Be<sub>12</sub>Co [I4/mmm, no. 139] | PET-OMat-S (machine-learned potential) | bulk modulus: 122 GPa
B2 cobalt aluminide | EAM (force field) | bulk modulus: 131 GPa [measured: bulk modulus = 162 GPa]
MgGaCH [P4/mmm, no. 123] | SevenNet-l3i5 (machine-learned potential) | bulk modulus: 134 GPa
ZrCrN<sub>2</sub> [P4/mmm, no. 123] | GGA-PBE | bulk modulus: 226 GPa
Ga2PSb [P-4m2], on the lattice of Ga2AsSb | PET-OMAD-S (machine-learned potential) | bulk modulus: 44 GPa
barium titanate [Pm-3m, no. 221], with the lattice vectors of BaTaO<sub>3</sub> | BLYP | bulk modulus: 107 GPa [measured: unstrained BaTiO3 (cubic perovskite, Pm-3m): bulk modulus = 200 GPa]
Co<sub>2</sub>TiAg [Pmm2, no. 25] | MACE-MPA-0 (machine-learned potential) | bulk modulus: 116 GPa
Heusler ScCu<sub>2</sub>In [Fm-3m, no. 225] | PET-OMat-S (machine-learned potential) | bulk modulus: 96 GPa
silver selenide [Cmcm, no. 63], relaxed from Pnma | SevenNet-0 (machine-learned potential) | bulk modulus: 23 GPa
Y2PTe2O [P-3m1] | MACE-MPA-0 (machine-learned potential) | bulk modulus: 75 GPa
Sc2AlN3 [I4/mmm] | PET-OMAD-S (machine-learned potential) | bulk modulus: 208 GPa
NbSi<sub>3</sub>C<sub>2</sub>Ge<sub>2</sub> [P3m1, no. 156] | MACE-MPA-0 (machine-learned potential) | bulk modulus: 130 GPa